Computed values

Experiment gives unstrained Ga2O3 (β, C2/m) a thermal conductivity of 0.2 W/(cm K). PET-MAD-S 1.6 (machine-learned potential) gives beta-Ga2O3 [C2/m] (-2.4% uniaxial strain along [100]) a mean lattice thermal conductivity at 300 K of 15.30 W/(m K) and a mean lattice thermal conductivity at 300 K with a single isotope of each element of 15.45 W/(m K).
DFT-r2SCAN gives zincblende MgSe a mean lattice thermal conductivity at 300 K of 27.56 W/(m K) and a mean lattice thermal conductivity at 300 K with a single isotope of each element of 30.61 W/(m K).
DFT-PBEsol predicts that In5P2AsSb2 [R3m] (remark: doubtful: two programs disagree under PBEsol) has a mean lattice thermal conductivity at 300 K of 8.115 W/(m K), a lattice thermal conductivity across the c axis at 300 K of 9.184 W/(m K) and a mean lattice thermal conductivity at 300 K with a single isotope of each element of 8.139 W/(m K).
Measurements on unstrained CdSe (P63mc) find a thermal conductivity of 9 W/(m K) (295 K). Measurements on unstrained CdSe (hexagonal, point group 6mm, P63mc) find a thermal conductivity of 6.2 W/(m K) (single crystal, in the basal plane, 293 K) and a thermal conductivity of 6.9 W/(m K) (single crystal, along c, 293 K). PET-MAD-S 1.6 (machine-learned potential) predicts that hexagonal CdSe (sheared by +2.25% between the [11̄00] and [0001] axes) has a mean lattice thermal conductivity at 300 K of 6.704 W/(m K), a lattice thermal conductivity across the c axis at 300 K of 6.635 W/(m K), a lattice thermal conductivity along the c axis at 300 K of 6.842 W/(m K) and a mean lattice thermal conductivity at 300 K with a single isotope of each element of 6.856 W/(m K).
PET-OMAD-S (machine-learned potential) gives Mg₂GeO₄ [Fd3̄m] (uniaxial strain ε = +1.2% along [001]) a mean lattice thermal conductivity at 300 K of 29.64 W/(m K), a lattice thermal conductivity across the c axis at 300 K of 30.31 W/(m K), a lattice thermal conductivity along the c axis at 300 K of 28.32 W/(m K) and a mean lattice thermal conductivity at 300 K with a single isotope of each element of 30.92 W/(m K).
DFT-r2SCAN gives LiTaRuSi [F4̄3m] a mean lattice thermal conductivity at 300 K of 27.84 W/(m K) and a mean lattice thermal conductivity at 300 K with a single isotope of each element of 28.68 W/(m K).
DFT-r2SCAN predicts that MgZnO₂ [Pmmn] (biaxially strained by +3% in the (100) plane) has a mean lattice thermal conductivity at 300 K of 8.256 W/(m K) and a mean lattice thermal conductivity at 300 K with a single isotope of each element of 8.347 W/(m K).
PET-OMAD-S+D3(BJ) (machine-learned potential) gives Mg2SSe [I-42d] a mean lattice thermal conductivity at 300 K of 7.110 W/(m K), a lattice thermal conductivity across the c axis at 300 K of 7.144 W/(m K), a lattice thermal conductivity along the c axis at 300 K of 7.041 W/(m K) and a mean lattice thermal conductivity at 300 K with a single isotope of each element of 7.331 W/(m K).
As measured, TiO2 (I41/amd) has a thermal conductivity of 13.9 W/(m K) (film, 345 nm, in the basal plane, 295 K, beam-offset time-domain thermoreflectance). As measured, TiO2 (anatase, I41/amd) has a thermal conductivity of 5.7 W/(m K) (300 nm polycrystalline sputtered film, through-thickness, electrical conductivity below 3 S/m, pulsed light heating thermoreflectance). DFT-PBEsol predicts that anatase TiO₂ has a mean lattice thermal conductivity at 300 K of 9.997 W/(m K), a lattice thermal conductivity across the c axis at 300 K of 11.86 W/(m K) and a mean lattice thermal conductivity at 300 K with a single isotope of each element of 10.03 W/(m K).
As measured, unstrained CuAlO2 (delafossite, R-3m) has a thermal conductivity of 3.5 W/(m K) (298 K) and a thermal conductivity of 3.5 W/(m K) (298 K, bulk material). PET-OMat-S (machine-learned potential) gives delafossite CuAlO2 [R-3m] (-1% uniaxial strain along [0001]) a mean lattice thermal conductivity at 300 K of 47.50 W/(m K), a lattice thermal conductivity across the c axis at 300 K of 41.11 W/(m K), a lattice thermal conductivity along the c axis at 300 K of 60.28 W/(m K) and a mean lattice thermal conductivity at 300 K with a single isotope of each element of 48.13 W/(m K).
DFT-PBEsol gives NaLi₂Sb [Fm3̄m] a mean lattice thermal conductivity at 300 K of 3.878 W/(m K) and a mean lattice thermal conductivity at 300 K with a single isotope of each element of 3.987 W/(m K).
Measurements on ZnSe (F-43m) find a thermal conductivity of 19 W/(m K) (sphalerite). PET-MAD-S 1.6 (machine-learned potential) predicts that zinc-blende ZnSe [F-43m] has a mean lattice thermal conductivity at 300 K of 22.01 W/(m K) and a mean lattice thermal conductivity at 300 K with a single isotope of each element of 23.43 W/(m K).